Computed values

Within r2SCAN, Ta₇Cs₄Se₁₄ (P6̄) is found to have a volume per atom of 27.4 Å³ per atom.
WTl₂O₆ (P2/c) was studied in HSE06, where its calculated E_g (direct) equals 2.51 eV, its mass density equals 9.63 g/cc and its energy above the convex hull of competing phases equals 41 meV per atom.
titania (TiO₂) (Pmmn) was studied in r2SCAN+rVV10, where its bulk modulus equals 87 GPa. Experiment gives TiO2 (tetragonal) a bulk modulus of 206 GPa (293 K, polycrystal average from single-crystal data).
Mo₃NbCs₈O₁₆ (P1̄) was studied in r2SCAN+U, where its bulk modulus equals 21 GPa.
ThGeO4 (I41/a) was studied in HSE06, where its high-frequency dielectric constant ε_∞ equals 3.91, its min ω_opt(Γ) equals 114 1/cm and its wavenumber of the highest vibrational mode at the Brillouin zone center with TO–LO splitting equals 813 1/cm.
niobium indium carbide (Nb₂InC) (P3̄m1) was studied in r2SCAN, where its mass density equals 8.03 g/cc, its energy above the convex hull of competing phases equals 119 meV per atom, its cohesive energy E_c equals 6.13 eV per atom and its DOS at the Fermi level equals 0.77 per eV per atom. When Nb2InC (P63/mmc) is measured, the density is 8.29 g/cm³ (X-ray diffraction).
Mg9Ni6Ga4O21 (P1) was studied in HSE06, where its calculated E_g (direct) equals 4.82 eV, its mass density equals 5.16 g/cc and its energy above the convex hull of competing phases equals 46 meV per atom.
Within r2SCAN+rVV10, CrMg₄O₄N (I4/mmm) is found to have a formation energy of -2.58 eV per atom.
Within r2SCAN, TaIr5Ga2 (I4/mmm) is found to have a net spin moment of 0.00 μ_B/atom.
Within r2SCAN, Ru₂SrBaRa₂O₉ (P6₃/mmc) is found to have a formation energy of -2.30 eV per atom.
Within r2SCAN+rVV10, Bi₄LiS₇(311̄) (C2/m) is found to have a γ_surf of 0.34 J/m².
Li₃SbO₆H₆Cl₂ (P6₃mc) was studied in r2SCAN+rVV10, where its mass density equals 2.85 g/cc, its energy above the convex hull of competing phases equals 38 meV per atom and its cohesive energy E_c equals 3.81 eV per atom.
Hf₅Ge₃B(112̄0) (P6₃/mcm) was studied in PBEsol, where its work function φ equals 4.37 eV.
W₅Ge₃ (I4/mcm) was studied in r2SCAN, where its formation energy equals 0.23 eV per atom.
AlRh₂La₂ (C2/c) was studied in r2SCAN, where its volume per atom equals 22.3 Å³ per atom.
ReTe2 (P-1) was studied in HSE06, where its calculated E_gap equals 0.90 eV.
Within r2SCAN, RuCrLa₂O₆(010) (P2₁/c) is found to have a γ_surf of 1.36 J/m².
Within r2SCAN+rVV10, HfY₁₄CaON₁₅ (Pmma) is found to have a volume per atom of 14.3 Å³ per atom.
Mo₂ZrO₆ (P2₁/c) was studied in r2SCAN, where its mass density equals 6.04 g/cc, its energy above the convex hull of competing phases equals 40 meV per atom, its cohesive energy E_c equals 6.39 eV per atom and its DOS at the Fermi level equals 0.14 per eV per atom.
Within PBEsol, B2 PtSc is found to have a formation energy of -1.21 eV per atom. Experimentally, it has a formation enthalpy of -209.6 kJ/mol.
The Hᵢ defect in NiYB₄ (Pbam) was studied in r2SCAN, where its H binding energy (one added atom) equals -0.97 eV, its partial atomic volume of a single added H atom equals 2.4 Å^3 and its change in total magnetic moment of the cell on adding one H atom equals 0.00 μ_B.
Within r2SCAN, the (210) surface of TiCoP (Pnma) (remark: on (210), next to Co and Ti) is found to have a r2SCAN activation energy for N₂ dissociation from the gas phase of 1.21 eV, a r2SCAN activation energy for dissociation of adsorbed N₂ of 2.02 eV, a transition-state energy E_TS for dissociative adsorption of N₂ (r²SCAN) of 1.210 eV and a final-state energy for N₂ dissociation onto adjacent sites (r2SCAN) of 1.03 eV.
Within r2SCAN, Ag₂Ir₄Sc₅Na (P4/mmm) is found to have an area-weighted mean surface energy from the Wulff construction of 0.99 J/m², a surface area fraction of the dominant form on the equilibrium crystal shape of 54 %, an equilibrium crystal shape (ECS) flatness of 2.58, an equilibrium crystal shape (ECS) elongation of 1, an ECS sphericity of 0.78 and a formation energy of a 5-nanometer particle of -0.624 eV per atom.
Ca3MoO6 (R-3c) was studied in r2SCAN, where its formation energy equals -2.89 eV per atom.
Hf₄CaCN₄ (R3̄m) was studied in PBEsol, where its bulk modulus equals 228 GPa.
BaSi2O5 (Pnma) was studied in r2SCAN+rVV10, where its area-weighted mean surface energy from the Wulff construction equals 1.05 J/m², its surface area fraction of the dominant form on the equilibrium crystal shape equals 47 %, its equilibrium crystal shape (ECS) flatness equals 1.8, its equilibrium crystal shape (ECS) elongation equals 1.13, its ECS sphericity equals 0.85 and its formation energy of a 5-nanometer particle equals -3.077 eV per atom.
Th₂NaS₃(0001) (R3̄m) (alternative slab cut) was studied in r2SCAN, where its γ_surf equals 0.73 J/m².
Within r2SCAN, Ba₂SrO₄ (P4/nmm) (remark: without LO-TO splitting) is found to have a highest Γ-point phonon frequency of 936 1/cm.
Within HSE06, Ti₈Ga₇CuO₂₈ (P1) is found to have a formation energy of -2.45 eV per atom.
Sn₅Se₆ (C2/m) was studied in r2SCAN+rVV10, where its modulus of rigidity equals 21 GPa and its E equals 55 GPa.
Within r2SCAN, Ti₇O₆N₂(100) (Fm3̄m) is found to have a γ_surf of 1.17 J/m².
Within r2SCAN, Ba2Pd6Si (R-3m) is found to have a volume per atom of 19.7 Å³ per atom.